Calculated properties

Crystal & Symmetry & System & Functional & Remark & Result & observed \\
\hline
SnZnS2 & R3m, no. 160 & - & LDA & - & harmonic mean of the directional hole effective masses 0.562 m0 & - \\
SrCu2O3 & Cmmm, no. 65 & - & r²SCAN & - & a-axis length 3.934 Å; cell length b 11.46 Å; lattice parameter c 3.511 Å; volumetric mass density 5.512 g/cc; mean NN distance 2.009 Å; average distance from Sr to its 8 nearest neighbors 2.631 Å & a = 3.931, b = 11.563, c = 3.493 Å (powder, diffraction, on the paper's own axes) \\
CsLi2P & R-3m, no. 166 & - & PET-OMat-S (machine-learned potential) & without LO-TO splitting & ω_max(Γ) 449 cm-1 & - \\
Sn4Si3C & P3m1, no. 156 & under biaxial strain of +2.25% in the (0001) plane, other dimensions fixed & HSE06 & - & electronic density of states near the Fermi level (within about 0.2 eV) 0.075 states/eV per atom; strain energy 12.61 meV per atom; average in-plane stress (tensile positive) 3.526 GPa & - \\